compound, case, experiment, theory, computed minimum direct band gap [eV], median optical transition energy [eV]
orthorhombic BaCu2Se2, -1.5% (001) biaxial strain, unstrained BaCu2Se2 (Pnma): band gap 1.63 eV (diffuse reflectance), HSE06, 1.750, 5.484